Calculations on Fe_Sc in SrCuScS3 (Cmcm) with r²SCAN with HSE06 band edges (remark: further charges may be stable) yield a zero-phonon line (ZPL) for electron capture at q = 0 of 1.02 eV, a lattice relaxation energy for electron capture by the 0 charge state of 0.32 eV, an average vibrational quantum for electron capture by a centre of charge 0 of 29 meV, a Huang–Rhys factor S (lower bound, electron capture, q = 0) of 10.9, a classical NMP barrier (e⁻ capture, initial charge state 0) of 0.39 eV and an emission peak energy for radiative electron capture in charge state 0 of 0.71 eV.
Calculations on the (110) surface of orthorhombic MnAl6 (Al termination above 2 Al) with r2SCAN yield an E_vac − EF of 4.1 eV.
With HSE06, we obtain for the Hf_Al-Be_Al complex in aluminum nitride (AlN) (remark: at or just beyond a band edge in HSE06) a (-/2-) CTL above the VBM of 5.94 eV and a (-/2-) CTL below the CBM of -0.34 eV.
With r2SCAN, we obtain for the (001) surface of lithium scandium tetrafluoride (LiScF4) (I41/a) (2 F termination above LiSc) an energy of occupied surface states above the valence band maximum of 0.33 eV and a mean in-plane tensile surface stress of 1.0 N/m.
Calculations on the (350) surface of BaCu8P4 (I4/m) (Cu2P2 termination above BaCu4) with r2SCAN yield a surface energy of 1.3 J m-2.
With HSE06, we obtain for the (001) surface of MgTiN2 (I41/amd) (N termination above MgTi, from the bulk band edges) a VBM depth below vacuum of 4.8 eV.
Calculations on Li on Ca's site in Ca3BN3 (P4/mmm) (site 2h at 0.5 0.5 0.28) with DD-RSH-CAM (remark: further charges may be stable) yield an acceptor ionization energy (0/-) of 0.50 eV and a (0/-) CTL below the CBM of 1.26 eV.
With r2SCAN, we obtain for the (001) surface of TlTaS3 (Pnma) (ending in S over Tl) a mean in-plane tensile surface stress of 0.1 N/m.
Calculations on S vacancy in Sb2S3 (C2/m) (site 4i at 0.43 0 0.15) with DD-RSH-CAM (remark: further charges may be stable) yield a (2+/2-) CTL above the VBM of 1.34 eV and a (2+/2-) CTL below the CBM of 0.50 eV.
Calculations on Cl_O in ordered Hf0.75Ti0.25O2 (P-1) (site 2i at 0.43 0.66 0.92) with r²SCAN with HSE06 band edges (remark: further charges may be stable) yield a zero-phonon line (ZPL) for hole capture at q = 0 of 3.68 eV, an E_rel (h⁺ capture at q = 0) of 0.77 eV, an average phonon energy for hole capture in charge state 0 of 75 meV, a Huang–Rhys factor S (lower bound, hole capture, q = 0) of 10.2, a classical hole capture barrier (q = 0) of 2.76 eV and a free-to-bound emission peak (radiative hole capture, initial q = 0) of 2.91 eV.
Calculations on Si_Al in Ag2AlBS4 (I-4) (in the growth that favours it most) with r²SCAN with HSE06 band edges (remark: further charges may be stable) yield a defect formation energy at the valence band maximum (q = +1) of -0.48 eV and a defect formation energy at the valence band maximum (q = -1) of 4.13 eV.
Calculations on the (113) surface of BiMnVO5 (P-1) (Bi0.5O (out of BiMnVO5) termination above a half layer of BiMnVO5, Bi0.5MnVO4 (out of BiMnVO5) and BiMnVO5, from the bulk band edges) with HSE06 yield an EA of 3.1 eV.
Calculations on neutral V_H in C12H11CdCl2N5O3 (P-1) (site 2i at 0.26 0.92 0.01, H-rich) with r²SCAN+rVV10 yield a defect formation enthalpy ΔHf of 1.9 eV.
With HSE06, we obtain for the (100) surface of diamond cubic Si (Fd-3m) (ending in Si over Si, from the bulk band edges) an EA of 4.2 eV. As measured, it has an electron affinity of 3.83 eV ((100) face, angle-resolved UPS).
With HSE06, we obtain for the (100) surface of Ga2Si2O7 (P21/c) (ending in O over Ga, O and Si, from the bulk band edges) a VBM depth below vacuum of 9.9 eV.
With r²SCAN+rVV10, we obtain for LiBiO2 (P4/nmm) a vertical distance between the top and bottom atoms of a layer of 5.82 angstrom, a layer strain upon isolation from the bulk of -0.3 %, a bulk interlayer spacing of 9.32 angstrom and a shortest distance between atoms in adjacent layers of 3.48 angstrom.